First-principles data

| Compound | Space group | System | Method | Mean atomic volume [Å³/atom] | experiment |
|---|---|---|---|---|---|
| Sr2TiSnO6 | P4/mmm | - | DFT-PBEsol | 13 | - |
| InGaNAs | R3m, No. 160 | - | DFT-PBEsol | 19 | - |
| In2GaAs3 | Imm2 | - | PBE+D4 | 26 | - |
| infinite-layer CaCuO2 | - | - | DFT-PBEsol | 12 | - |
| Ti2W3 | Fmmm, No. 69 | - | PET-MAD-S 1.6 (machine-learned potential) | 16 | - |
| beryllium silicon nitride | P-6m2, No. 187 | - | PET-MAD-S 1.6 (machine-learned potential) | 10 | BeSiN2 (Pna21): volume 8.36 Å³/atom (diffraction) |
| Cs5LiSe3 | P-62m, No. 189 | under an applied pressure of 2 GPa | DFT-PBE | 39 | - |
| KScSn2O6 | Amm2, No. 38 | under an applied pressure of 16 GPa | DFT-r2SCAN | 12 | - |